Computed values

FeO6Sr2W in P2_1/c, no. 14 | DFT-PBE | D_calc: 6.68 g/cc | E_compound − E_competing phases: 40 meV per atom | cohesive energy per atom: 5.90 eV per atom | D(EF): 0.24 per eV per atom
CuRb2Se4V in Fddd, no. 70 | hybrid DFT (HSE06) | calculated Eg^dir: 2.19 eV
BeNb in Pm-3m, no. 221, spin polarisation off | DFT (r2SCAN) | V/N: 13.5 Å³/atom
Al2BF3O3 in R32, no. 155 | hybrid DFT (HSE06) | V/N: 9.5 Å³/atom
AuF2Li in R-3m, no. 166 | DFT (r2SCAN) | V/N: 11.9 Å³/atom
Co2Ge2Pr in I4/mmm, no. 139, spin polarisation off | DFT-PBE | rigidity modulus: 67 GPa | Young modulus: 169 GPa
AuPt3RbSn4 in Cm, no. 8 | DFT (r2SCAN) | ΔEf: -0.41 eV per atom
B20 CrGe | DFT-PBE | maximum on-site magnetic moment: 1.52 μ_B | saturation magnetization: 0.00 T | absolute spin polarisation at the Fermi level: 0.0 % | energy gain of the FM state over the most stable alternative spin configuration: -3 meV per magnetic atom
NbW9 in P4/mmm, no. 123 | DFT (r2SCAN) | D_calc: 18.06 g/cc | E_compound − E_competing phases: -2 meV per atom | cohesive energy per atom: 7.84 eV per atom | D(EF): 0.36 per eV per atom
enargite-type Cu3PS4 | r2SCANh | net magnetic moment μ: 0.00 μ_B/atom
elpasolite AlF6NaRb2 | DD-r2SCANH with spin-orbit coupling | DD-r²SCANH Eg(min. direct) − Eg(fundamental): 0.00 eV
CrCuLi2O4 in Imma, no. 74 | DFT (r2SCAN) | net magnetic moment μ: 0.12 μ_B/atom
BaO in P6_3/mmc, no. 194 | DFT-PBE | calculated band gap: 2.40 eV [experiment: BaO (NaCl structure, Fm-3m): band gap = 3.98 eV (2 K, direct, at X)]
Tl2TiF6 in Fm-3m | r2SCAN+rVV10 | bulk modulus B: 27 GPa
AgHgF8 in Imm2 | DFT-PBE | ΔEf: -0.83 eV per atom
Hf2LaS6Tl in Pmc2_1, no. 26 | r2SCAN with spin-orbit coupling | valley splitting energy at the top of the valence band with the r2SCAN meta-GGA: 0.000 meV
Eu3P2Pt3Si in P-6m2, no. 187 | DFT (r2SCAN) | D_calc: 9.88 g/cc | E_compound − E_competing phases: 33 meV per atom | cohesive energy per atom: 5.14 eV per atom | D(EF): 0.80 per eV per atom
Ge3Ni2Sc in I4/mmm, no. 139 | DFT (r2SCAN) | D_calc: 6.80 g/cc | E_compound − E_competing phases: 31 meV per atom | cohesive energy per atom: 4.66 eV per atom | D(EF): 0.47 per eV per atom
K2SnO2F2 in I4/mmm | r2SCAN+rVV10 | ΔEf: -2.46 eV per atom
Bi2C4K in P2_1/m, no. 11 | r2SCAN+rVV10 | net magnetic moment μ: 0.00 μ_B/atom
CsCl-type LiPd in Pm-3m, no. 221 | DFT-PBE | V/N: 13.4 Å³/atom [experiment: volume = 13.19 Å³/atom (diffraction)]
Ga4MgV2 in I4/mmm, no. 139 | DFT-PBE | V/N: 15.8 Å³/atom
CrMoO4 in P-42_1m, no. 113 | DFT (r2SCAN) | maximum on-site magnetic moment: 2.42 μ_B | saturation magnetization: 0.74 T | energy gain of the FM state over the most stable alternative spin configuration: 7 meV per magnetic atom
Fe3MgO5 in Cmcm, no. 63 | r2SCAN+U | D_calc: 5.03 g/cc